crystal, symmetry, system, theory, remark, result, expt.
AgAs3, No. 221, -, GGA-PBEsol, doubtful, mean Fermi velocity 6.378 10⁵ m/s, -
marcasite-type OsP2, Pnnm, -, r2SCAN meta-GGA, -, volume 14.8 Å³/atom, volume = 14.64 Å³/atom (diffraction)
AlNbO4, No. 113, -, GGA-PBEsol, -, density 4.824 g/cm³; mean distance to the nearest neighbour 1.883 Å; lattice constant a 4.699 Å; lattice constant c 5.733 Å; mean distance from the Nb site to its 6 nearest neighbours 1.975 Å, -
NaLiSO4, P63, -, HSE06@PBE, -, theoretical band gap 6.57 eV, -
PtNi3, C2/m, "+1% uniaxial strain along [001], other dimensions held", GGA-PBE, -, theoretical band gap 0.00 eV, -
HfTa3O8, No. 47, -, optB88-vdW, -, density of states within about 0.4 eV of the Fermi level 0.388 states/eV per atom, -
KTa3O8, Pmmn, -, GGA-PBEsol, doubtful, hole mass (harmonic mean over directions) 6.419 m_e, -
FeSe, No. 67, +1.5% (001) biaxial strain, r2SCAN meta-GGA, -, net moment 0.00 μB/atom, -